{"formula": "Ag2CuRu", "sg": "I-4m2", "xc": "PBEsol", "volume [Å³ per atom]": 14.7}
{"formula": "Mg6ZrO8", "sg": "Fm-3m", "xc": "MACE-MPA-0 (machine-learned potential)", "volume [Å³ per atom]": 10.9}
{"formula": "NiPb4", "sg": "Fmmm, no. 69", "xc": "PET-OMat-S (machine-learned potential)", "volume [Å³ per atom]": 28.5}
{"formula": "RbTlHfF6", "sg": "P312, no. 149", "xc": "vdW-DF3-opt2", "volume [Å³ per atom]": 20.9}
{"formula": "LuHf2NbO8", "sg": "I-4, no. 82", "xc": "r²SCAN+rVV10", "volume [Å³ per atom]": 11.3}
{"formula": "ZrPd2Au", "sg": "I4/mmm, no. 139", "case": "at 20 GPa", "xc": "OFR2", "volume [Å³ per atom]": 15.1}
{"formula": "PbGe4S2Se3", "sg": "R3m", "xc": "HSEsol", "volume [Å³ per atom]": 22.3}
{"formula": "Zr2Pd3Ag", "sg": "P4mm, no. 99", "xc": "BEEF-vdW", "volume [Å³ per atom]": 18.2}
{"formula": "SnS", "sg": "P3m1", "case": "+1.5% biaxial strain in the (0001) plane", "xc": "rev-vdW-DF2", "remark": "doubtful: it relaxed to a cell whose proportions differ from the given one's by over 8%", "volume [Å³ per atom]": 27.7, "lab value": "unstrained SnS (Pnma): volume = 24.31 Å³/atom (diffraction)"}
{"formula": "chalcopyrite CuAlS2", "sg": "I-42d, no. 122", "case": "+1% uniaxial strain along [001]", "xc": "r²SCAN", "volume [Å³ per atom]": 18.4, "lab value": "unstrained CuAlS2 (I-42d): volume = 18.57 Å³/atom (diffraction)"}
{"formula": "MgZrZn", "sg": "P4/nmm, no. 129", "case": "+1.2% biaxial strain in the (001) plane", "xc": "PBEsol", "volume [Å³ per atom]": 19.3}
{"formula": "LiCdAlS3", "sg": "Cm", "xc": "PBEsol", "volume [Å³ per atom]": 21.1}